DFT results

DFT-HSE06 run on α-Ti finished: atomic volume = 17 Å3/atom; vs expt.: volume 17.66 Å³/atom (diffraction)
DFT-r2SCAN run on CuPtSrZn in R3m finished: electronic DOS in a window of about ±0.2 eV centered on the Fermi energy = 0.355 states/eV per atom, mean magnitude of the group velocity on the Fermi surface = 6.585 10⁵ m/s, isotropically averaged Drude plasma energy = 4.933 eV, Drude ħω_p (ab-plane component) = 5.723 eV, ρ0λ averaged over transport directions = 16.37 10⁻¹⁶ Ω m², resistivity–mean free path product in the basal plane = 12.60 10⁻¹⁶ Ω m²
vdW-DF3-opt2 run on ScAuSe2 in P-3m1 finished: formation enthalpy = -0.9 eV per atom
AM05 run on Bi2MgNa2Sr in P-4m2 finished: formation enthalpy = -0.4 eV per atom
DFT-r2SCAN run on BaSrAg2SbAs in C2/m finished: reciprocal of the direction-averaged inverse hole effective mass = 0.074 mₑ, mixing energy relative to BaSrAg2Sb2 and BaSrAg2As2 in the P-3m1 structure = 10.25 meV atom⁻¹
DFT-PBEsol run on YScTi in I4mm finished: ρ0λ averaged over transport directions = 11.04 10⁻¹⁶ Ω m², resistivity–mean free path product in the basal plane = 8.960 10⁻¹⁶ Ω m², ρ0λ along c = 20.58 10⁻¹⁶ Ω m², νH = 0.287, polycrystalline longitudinal sound velocity = 4.697 km s⁻¹, transverse wave speed cT in a polycrystalline solid = 2.566 km s⁻¹
DFT-HSE06 run on N3Ti2Zr4 in Cm finished: calculated band gap Eg = 0.0 eV
DFT-PBEsol run on AgCaMg in I4mm finished: atomic volume = 24 Å3/atom
DFT (LDA) run on ordered AgCl0.75Br0.25 in I-42m, uniaxial strain ε = -1.5% along [001] finished: calculated band gap Eg = 0.9 eV
DFT-HSE06 run on O4WZn in P2/c, uniaxial strain ε = -2% along [010] finished: calculated band gap Eg = 4.6 eV
PET-OMat-S (machine-learned potential) run on BeCd3STe3 in Cm finished: min. optical phonon freq. at Γ (imag. as negative) = 44.54 cm^-1
DFT-HSE06 run on ordered Ba0.5Sr0.25Ca0.25S in P2/m finished: calculated band gap Eg = 3.1 eV